DFT results

cubic BaMnVF6 (space group F-43m) / DFT-PBE / V/N: 16.1 Å³/atom
monoclinic Rb3AlO3 (space group C2/m) / r2SCAN+rVV10 / V/N: 19.0 Å³/atom
Pt3B2 (space group Pbcn) / DFT-r2SCAN / V/N: 12.3 Å³/atom
hexagonal K2SrCd3 (space group P63/mmc) / DFT-PBE / V/N: 38.1 Å³/atom
BaHg2Bi2 (space group P-3m1) / DFT-r2SCAN / V/N: 35.2 Å³/atom
trigonal SrMg2N2 (space group P-3m1) / r2SCANh / V/N: 14.2 Å³/atom
tetragonal CaSi2 (calcium disilicide) (space group I41/amd) / DFT-r2SCAN / V/N: 20.3 Å³/atom; vs experiment: CaSi2 (P-3m1): volume 22.25 Å³/atom (diffraction)
Pb2PdCl6 (space group P-1) / r2SCAN+rVV10 / V/N: 24.8 Å³/atom
BaTiF5 (space group P212121) / DFT-r2SCAN / V/N: 14.6 Å³/atom
tetragonal Fe4H (space group I-42m) / DFT-r2SCAN / V/N: 9.8 Å³/atom
MnPt3Sb8 (space group R-3) / DFT-r2SCAN / V/N: 23.2 Å³/atom
monoclinic CrVO3(OH) (space group P21) / r2SCAN+U+rVV10 / V/N: 8.7 Å³/atom
monoclinic CeHfF7 (space group P21) / DFT-r2SCAN / V/N: 17.0 Å³/atom
cubic RbOsCl6 (space group F-43m) / r2SCAN+rVV10 / V/N: 29.2 Å³/atom
rhombohedral UO2F2 (uranium difluoride dioxide) (space group R-3m) / r2SCAN+rVV10 / V/N: 15.3 Å³/atom; vs experiment: volume 16.03 Å³/atom (diffraction)
orthorhombic NaSrCo2F7 (space group Imma) / DFT-r2SCAN / V/N: 13.3 Å³/atom
cubic NaHg2TaF6 (space group Fm-3m) / DFT-r2SCAN / V/N: 18.8 Å³/atom
tetragonal FeO (iron monoxide) (space group P42/m) / r2SCAN+U / V/N: 16.8 Å³/atom; vs experiment: FeO (R-3m): volume 10.05 Å³/atom (10 K, diffraction)
tetragonal Ti5Ni3 (space group I4/mcm) / DFT-r2SCAN / V/N: 14.3 Å³/atom
tetragonal Sr2Mn2NiSb4 (space group P4mm) / DFT-PBE / V/N: 24.9 Å³/atom
tetragonal Sc2TiIr5B2 (space group P4/mbm) / DFT-PBEsol / V/N: 13.4 Å³/atom
orthorhombic ordered Hg0.8Cd0.2O (space group Ama2) / r2SCAN+rVV10 / V/N: 15.5 Å³/atom
cubic ordered Ta0.5Nb0.5Tc (space group Fm-3m) / DFT-r2SCAN / V/N: 16.0 Å³/atom
hexagonal HfFe3B2 (space group P6/mmm) / DFT-r2SCAN / V/N: 10.6 Å³/atom